First-principles data

- Co2NiSn2S2 (C2/m): DFT-PBEsol calculated energy band gap 0.00 eV
- TaNbP2 (Imm2), (100) surface, 6.7 Å film: DFT-PBEsol work function 4.55 eV
- titanium disilicide, (001)-oriented film, thickness ≈ 9 Å, Hf substituted for the outermost Ti: DFT-PBE average nearest-neighbor distance ⟨dNN⟩ 2.581 angstrom, thickness between the outermost atoms 6.788 angstrom, separation between a replacement atom and the closest atom in the rest of the thin film 2.711 angstrom
- alpha-quartz germanium dioxide (P3121, #152): DFT-PBEsol cell parameter a 4.987 angstrom, c 5.719 angstrom; vs experiment: a = 4.972, c = 5.684 Å (trigonal, C8 type)
- ordered Hf0.5Zr0.5C (R-3m, #166), (11-20) face, 8.3-Å-thick slab: DFT-PBE surface energy per unit area 3.41 J/m2
- ordered Ga0.6Al0.4N (Cm, #8): DFT-PBEsol calculated largest spacing between adjacent energy levels near the Fermi level 2.528 eV, calculated E_gap (HOMO-LUMO) 2.528 eV; vs experiment: Ga0.6Al0.4N (alloy, wurtzite, P63mc): band gap 4.22 eV (film, 295 K, optical transmission)
- RbAlSiO4 (P63, #173), neutral Si vacancy (V_{Si}), calculated in a cell of 42 atoms: DFT-PBE calculated largest spacing between adjacent energy levels near the Fermi level 3.694 eV, calculated E_gap (HOMO-LUMO) 0.000 eV
- iron triantimonide (Im-3, #204), substitutional Bi on the Sb site (Bi_{Sb}), 1 out of 24: DFT-r2SCAN DOS within ~0.4 eV of EF 0.475 states/eV per atom, near-EF spin polarization -80.58 %, net spin magnetisation per cell 7.981 Bohr magnetons, largest single-site spin moment (m_max) 1.240 Bohr magnetons
- lithium aluminate (P4/mmm, #123): PBE+D3 volume 7.6 Å3/atom; vs experiment: LiAlO2 (P41212): volume 10.52 Å³/atom (diffraction)
- 2H-niobium disulfide, 2D sheet, 4 monolayers: rev-vdW-DF2 cleavage energy 0.51 J/m2
- ordered InP0.5As0.5 (I-42d, #122), (110) face, 12.9-Å-thick slab: DFT-r2SCAN E_vac − E_CBM 4.10 eV
- V3Cr (Fm-3m, #225): MACE-MPA-0 (machine-learned potential) ΔEf -0.04 eV per atom
- Sb2Se2Te (R3m, #160), 2D sheet, 3 monolayers: DFT (LDA) (remark: doubtful) E_vac − E_CBM 4.56 eV
- r-boron nitride (R3m, #160): DFT-HSE06 calculated lowest direct bandgap 6.117 eV; vs experiment: BN (hexagonal (layered), P63/mmc): smallest direct gap 6.42 eV (film, 300 K, photocurrent excitation spectroscopy)
- ordered WS1.5Se0.5 (Pm, #6), 2D sheet, 2 monolayers: HSE06@PBE (remark: doubtful) ionisation energy 4.96 eV
- copper indium telluride (I-42d, #122), (110) face, 8.7-Å-thick slab: optB86b-vdW ionisation energy 4.85 eV
- CuPt-ordered Ga0.5Al0.5As (R3m, #160): HSE06@PBE calculated largest spacing between adjacent energy levels near the Fermi level 1.318 eV, calculated E_gap (HOMO-LUMO) 1.318 eV
- bismuth antimonide (R3m, #160), (11-20) face, 13.3-Å-thick slab: DFT-PBE ionisation energy 4.39 eV
- wurtz-stannite MgCu2SiSe4: MACE-MPA-0 (machine-learned potential) ΔEf -0.54 eV per atom
- GeSi2 (P-3m1, #164), substitutional Ga on the Si site (Ga_{Si}) (next to 1 Ge and 3 Si), -1.2% equibiaxial strain in (0001) ∥ cubic {111}, replacing 1 in every 36: DFT-PBEsol substitution energy E_sub 0.29 eV
- Al2PAs (Cm), neutral P vacancy (site 1 of 3), 36-atom cell: WC calculated largest spacing between adjacent energy levels near the Fermi level 1.048 eV, calculated E_gap (HOMO-LUMO) 0.000 eV
- HfSnTeS3 (Pm, #6): LAK (remark: doubtful: it includes the strain energy of another functional's geometry) ΔH_mix relative to HfSnS4 (P2/m) and HfSnTe4 (P2/m) 5.838 meV per atom
- Na2LiTlTe3 (P4/mmm): DFT-PBE Voigt–Reuss–Hill shear modulus 6.78 GPa, Young's modulus (Voigt–Reuss–Hill average) 18.51 GPa, Γ-point frequency of the computational cell's topmost phonon branch 188.8 cm⁻¹
- InBP2 (R3m, #160), substitutional Sn on the In site (Sn_{In}), 1 out of 7: DFT (LDA) (remark: doubtful: it includes the strain energy of another functional's geometry) substitution energy E_sub 0.64 eV
- WGeSi (I4mm), Sb substituting for Ge, 1 in 9: DFT-PBE (remark: doubtful: it includes the strain energy of another functional's geometry) substitution energy E_sub 1.46 eV
- SnZnSSe (R3m, #160), 2D sheet, 2 monolayers: MS2 (remark: doubtful) ionisation energy 5.26 eV
- ordered MoSe0.5S0.5Te, 2D sheet: PBE0@PBE calculated energy band gap 2.50 eV
- zinc-blende HgSe (F-43m), (110) surface, 13.0 Å film: DFT (LDA) E_vac − E_CBM 5.25 eV
- NbMoS2Se2 (P-6m2), Sb substituting for Nb, 1 in 4: RPBE (remark: doubtful: it includes the strain energy of another functional's geometry) substitution energy E_sub 4.19 eV
- GeSiO4 (C2221), (110) surface, 10.2 Å film: PBE+D3 (remark: doubtful: a label or description may not fit the structure that was computed) E_vac − E_CBM 4.55 eV
- SrCu2O3 (Pmmn, #59), (100) face, 8.0-Å-thick slab: DFT-PBEsol (remark: doubtful: it includes the strain energy of another functional's geometry) surface energy per unit area 0.92 J/m2
- Ni2SbPS6 (P31m, #157), 2D sheet, 1 layer thick: DFT-HSE06 calculated energy band gap 0.00 eV